## Hf36PdSi17C18 (P-6m2), non-spin-polarized
r2SCAN meta-GGA results
theoretical density: 10.74 g/cm^3
E_coh: 7.08 eV/atom
DOS at the Fermi level: 0.368 per eV per atom

## Bi16GaSn15O56 (P-1)
r2SCAN meta-GGA results
formation energy: -1.60 eV/atom

## Rh2NbGa (I4/mmm)
r2SCAN+rVV10 results
elongation of the Wulff shape: 1
Wulff shape flatness: 1.01
Wulff-shape surface energy Σγ_hkl A_hkl/ΣA_hkl: 2.404 J/m²
5 nm particle formation energy: -0.410 eV/atom
sphericity (Wulff construction): 0.93

## Ni4Cu2GeSi (P4/mmm)
r2SCAN meta-GGA results
Wulff-shape surface energy Σγ_hkl A_hkl/ΣA_hkl: 1.61 J/m²
Wulff shape flatness: 1.07
elongation of the Wulff shape: 1
sphericity (Wulff construction): 0.91
5 nm particle formation energy: -0.084 eV/atom

## KZn4P3 (R-3m)
HSE06 hybrid DFT results
calculated E_gap: 1.20 eV

## Li3Sc(BO3)2 (P21/c)
r2SCAN meta-GGA results
remark: may include the filling of a band
deinsertion voltage for the most easily removed lithium atom: 5.03 V
binding energy of the most weakly bound Li atom: 5.03 eV

## Nb5C2 (C2/c)
r2SCAN meta-GGA results
bulk modulus: 221 GPa

## half-Heusler LiZnN
HSE06 hybrid DFT results
calculated E_g^dir: 1.89 eV
theoretical density: 4.97 g/cm^3
signed distance to the hull of all other phases (positive above): -73 meV/atom
measured: band gap 1.91 eV (at an unstated temperature), density 4.61 g/cm³ (antifluorite type)

## Sc16MnAl47 (I4/mmm), non-spin-polarized
r2SCAN meta-GGA results
theoretical density: 3.12 g/cm^3
E_coh: 4.15 eV/atom
DOS at the Fermi level: 0.362 per eV per atom

## (310) Dy5Zn3 surface (I4/mcm)
r2SCAN meta-GGA results
vacuum work function: 3.18 eV

## post-perovskite CaSnO3
HSE06's gap, shifted by Allen-Heine-Cardona theory (r2SCAN) and a learned potential's expansion (of a structure that only it relaxed) results
300 K electronic band gap with lattice vibrations treated in r²SCAN: 3.59 eV

## (010) Sc3Mg4Al surface (Immm)
r2SCAN meta-GGA results
specific surface energy: 1.03 J/m²

## BaCa2I6 (P-31m)
r2SCAN meta-GGA results
total magnetic moment per atom: 0.00 μ_B/atom

## LiSrAs (Pnma)
r2SCAN meta-GGA results
calculated E_g^dir: 1.50 eV

## AgBi2F12 (P-1), (100) surface
r2SCAN+D4 results
specific surface energy: 0.20 J/m²

## RbCuTe2 (P4/nmm)
r2SCAN+rVV10 results
average volume per atom: 30.7 Å^3/atom